Calculated properties

1. Sc$_{2}$Sb$_{2}$Se$_{3}$Te$_{3}$ (space group Pm), at p = 1 GPa: HSE06+D3 V/N 27.3 Å³ per atom
2. In3Ag2Co2Sb3 (space group P3m1), at 2 GPa: HSE06 hybrid DFT V/N 20.7 Å³ per atom
3. TlTaF$_{6}$ (space group R$\bar{3}$): DFT (PBEsol) V/N 22.9 Å³ per atom
4. BaAu (space group Pnma): DFT (PBEsol) V/N 32.2 Å³ per atom [measured: volume = 32.83 Å³/atom (diffraction)]
5. CaBi$_{2}$SnO$_{6}$ (space group R3): SevenNet-l3i5 (machine-learned potential) V/N 15.3 Å³ per atom
6. NiAg3O6 (space group Cmmm): DFT (PBEsol) V/N 12.2 Å³ per atom
7. Ni$_{3}$PdSn$_{3}$ (space group Cm): DFT (PBEsol) V/N 16.3 Å³ per atom
8. BaCaSnBiO$_{6}$ (space group F$\bar{4}$3m), at p = 9 GPa: TPSS V/N 14.3 Å³ per atom